Simulation summary

Crystal & Space group & System & Functional & Remark & Result & lab value \\
\hline
antiperovskite InTi₃C & Pm3̄m, cubic & - & DFT (LDA) & - & density of states within about 0.2 eV of the Fermi energy 0.668 states/eV per atom & - \\
zinc-blende SiGe & F4̄3m, cubic & -1.6% isotropic strain within the (001) plane & GW (G0W0@PBE) & - & theoretical minimum direct band gap 2.610 eV & - \\
δ′-niobium mononitride & P6₃/mmc, hexagonal & +2% (0001) biaxial strain, out-of-plane dimension fixed & DFT-PBE & - & density of states within about 0.2 eV of the Fermi energy 0.229 states/eV per atom; Fermi velocity averaged over the Fermi surface 4.452 10⁵ m/s; strain energy 19.40 meV atom⁻¹; ⟨σ∥⟩ (tension positive) 14.39 GPa & - \\
hcp rhenium & P6₃/mmc, hexagonal & - & DFT (LDA) & - & density of states within about 0.2 eV of the Fermi energy 0.840 states/eV per atom; Fermi velocity averaged over the Fermi surface 5.694 10⁵ m/s; direction-averaged Drude plasma frequency 7.945 eV; basal-plane Drude plasma energy ħω_p 7.323 eV; c-axis Drude plasma frequency 9.061 eV; (ρλ)_avg over directions 5.658 10⁻¹⁶ Ω m² & - \\
T2-MgAl2C2 & P-3m1 & - & DFT-r2SCAN & - & lattice parameter along the a axis 3.369 Å; c-axis lattice parameter 5.773 Å; calculated density 2.993 g/cc; average nearest-neighbor distance 2.099 Å & a = 3.377, c = 5.817 Å (298 K, diffraction) \\
NbTa & Pm-3m & - & DFT (LDA) & - & heat of formation 0.0 eV/atom & - \\
NbMo₂CN₂ & P3m1, trigonal & - & DFT-PBEsol & - & elastic stiffness coefficient c33 766.1 GPa; elastic stiffness coefficient c44 194.1 GPa; direction-averaged Drude plasma frequency 3.988 eV; basal-plane Drude plasma energy ħω_p 4.316 eV; c-axis Drude plasma frequency 3.235 eV; (ρλ)_avg over directions 13.41 10⁻¹⁶ Ω m² & - \\
RuTiCN & P4/mmm, tetragonal & in the unit cell of TiHfCN & WC & - & net magnetization 0.3 Bohr magnetons per atom & - \\
HfTaC₂ & P4/mmm, tetragonal & - & DFT-PBEsol & without LO-TO splitting & highest Γ-point phonon frequency 645 1/cm & - \\
Sn3PbSe4 & Pm-3m & - & DFT-PBEsol & - & bulk modulus B 57 GPa & - \\
Ni₂YSi₂ & I4/mmm, tetragonal & - & DFT (LDA) & - & density of states within about 0.2 eV of the Fermi energy 0.600 states/eV per atom & - \\
NaS₄I & I4₁/amd, tetragonal & - & DFT-r2SCAN & doubtful & heat of formation -0.2 eV/atom & - \\